{"compound": "CoI2", "space_group": "P-3m1", "method": "rev-vdW-DF2", "net magnetization [Bohr magnetons per atom]": 0.33}
{"compound": "R-phase bismuth ferrite", "method": "r²SCAN", "remark": "not the ground state", "net magnetization [Bohr magnetons per atom]": 1.00, "measured": "BiFeO3 (perovskite): saturation moment per atom 0.01 μB (in a saturating field, 5 K, weak ferromagnetism of canted antiferromagnet, epitaxial film, SQUID magnetometry)"}
{"compound": "Ga6La2Mn", "system": "(111) film, thickness ≈ 10 Å, indices referred to the ordered cell, Cd substituted for the outermost Ga", "method": "PBE", "net magnetization [Bohr magnetons per atom]": 0.31}
{"compound": "TiFeS2", "space_group": "P-3m1", "system": "(10-10) surface, 5.8 Å film", "method": "PBE", "net magnetization [Bohr magnetons per atom]": 0.55}
{"compound": "1T-chromium ditelluride", "system": "sheet, number of layers: 1", "method": "r2SCAN+rVV10", "net magnetization [Bohr magnetons per atom]": 0.84}
{"compound": "MgCo2", "space_group": "P63/mmc", "system": "(10-10) surface, 8.2 Å film", "method": "PBEsol", "net magnetization [Bohr magnetons per atom]": 0.95}
{"compound": "orthorhombic B2CoFe", "space_group": "Pmc2_1, orthorhombic", "method": "LDA", "net magnetization [Bohr magnetons per atom]": 0.26}
{"compound": "tetragonal EuSi4Sr", "space_group": "I-4m2, tetragonal", "method": "PBEsol", "net magnetization [Bohr magnetons per atom]": 1.14}
{"compound": "MnCoPtNi", "space_group": "Pmm2", "system": "(110) surface, 8.5 Å film", "method": "PBEsol", "net magnetization [Bohr magnetons per atom]": 1.58}
{"compound": "rhombohedral AlMn2O6V", "space_group": "R3, rhombohedral", "method": "r²SCAN", "remark": "not the ground state", "net magnetization [Bohr magnetons per atom]": 1.00}
{"compound": "monoclinic gadolinium indate (GdInO3)", "space_group": "C2/m, monoclinic", "method": "PBEsol", "net magnetization [Bohr magnetons per atom]": 1.40}
{"compound": "NiO", "space_group": "Fm-3m", "system": "(110) surface, 8.7 Å film", "method": "PBEsol", "remark": "not the ground state; doubtful", "net magnetization [Bohr magnetons per atom]": 0.16}
{"compound": "(110)-oriented orthorhombic CoCuNi2 surface", "space_group": "Pmm2, orthorhombic", "system": "6.0 Å thick layer", "method": "PBEsol", "net magnetization [Bohr magnetons per atom]": 0.76}
{"compound": "(100)-oriented orthorhombic ordered FeSe0.5Te0.5 surface", "space_group": "Pmmn, orthorhombic", "system": "5.8 Å thick layer", "method": "vdW-DF-cx", "net magnetization [Bohr magnetons per atom]": 0.85}
{"compound": "tetragonal CoNPd3", "space_group": "P4/mmm, tetragonal", "method": "PBE", "net magnetization [Bohr magnetons per atom]": 0.30}
{"compound": "monoclinic CrN5Ti3Zr", "space_group": "Cm, monoclinic", "method": "WC", "net magnetization [Bohr magnetons per atom]": 0.17}
{"compound": "FePt2Hg", "space_group": "P4/mmm", "system": "(110) surface, 6.1 Å film", "method": "LDA", "net magnetization [Bohr magnetons per atom]": 0.95}
{"compound": "(10-10)-oriented rhombohedral AgCo surface", "space_group": "R-3m, rhombohedral", "system": "4.7 Å thick layer", "method": "r²SCAN", "net magnetization [Bohr magnetons per atom]": 0.97}
{"compound": "Heusler Co2FeGe", "method": "PBE", "net magnetization [Bohr magnetons per atom]": 1.37, "measured": "saturation moment per atom 1.385 μB (full-Heusler)"}
{"compound": "alpha-titanium tribromide", "system": "sheet, 2 layers thick", "method": "optB88-vdW", "net magnetization [Bohr magnetons per atom]": 0.25}
{"compound": "Ni3Pd", "system": "(111) film, ~8 Å thick, outermost Ni replaced by Cu", "method": "PBE", "remark": "doubtful", "net magnetization [Bohr magnetons per atom]": 0.25}
{"compound": "MnNi2Si", "system": "(110) film, thickness: approx. 8 Å", "method": "LDA", "net magnetization [Bohr magnetons per atom]": 1.00}
{"compound": "ordered CrOBr0.5Cl0.5", "system": "sheet", "method": "PBE+U", "net magnetization [Bohr magnetons per atom]": 1.00}
{"compound": "(100)-oriented orthorhombic CoPd surface", "space_group": "Pmmn, orthorhombic", "system": "7.9 Å thick layer", "method": "optB88-vdW", "net magnetization [Bohr magnetons per atom]": 1.10}
{"compound": "trigonal Al2La3O9Ti", "space_group": "P-3m1, trigonal", "method": "RPBE", "net magnetization [Bohr magnetons per atom]": 0.06}
{"compound": "CsNiCl3", "space_group": "P63/mmc", "method": "PBE+U", "net magnetization [Bohr magnetons per atom]": 0.40}
{"compound": "cubic FeNi6Pt", "space_group": "Fm-3m, cubic", "method": "revPBE", "net magnetization [Bohr magnetons per atom]": 0.87}
{"compound": "orthorhombic CoFe3", "space_group": "Pmma, orthorhombic", "method": "LDA", "net magnetization [Bohr magnetons per atom]": 2.18, "measured": "CoFe3 (phase not stated): saturation moment per atom 2.5 μB (approximate peak value of Fe-Co alloys near this composition)"}
{"compound": "L12 MnNi3", "space_group": "Pm-3m", "system": "(111) surface, 8.1 Å film", "method": "PBE", "net magnetization [Bohr magnetons per atom]": 1.30}
{"compound": "CuRh2O4", "space_group": "Fd-3m", "method": "PW91", "net magnetization [Bohr magnetons per atom]": 0.00}
{"compound": "cubic potassium hexachlororhenate", "method": "r²SCAN", "remark": "not the ground state", "net magnetization [Bohr magnetons per atom]": 0.33}
{"compound": "iron vanadate-II", "method": "SCAN", "remark": "not the ground state", "net magnetization [Bohr magnetons per atom]": 0.83}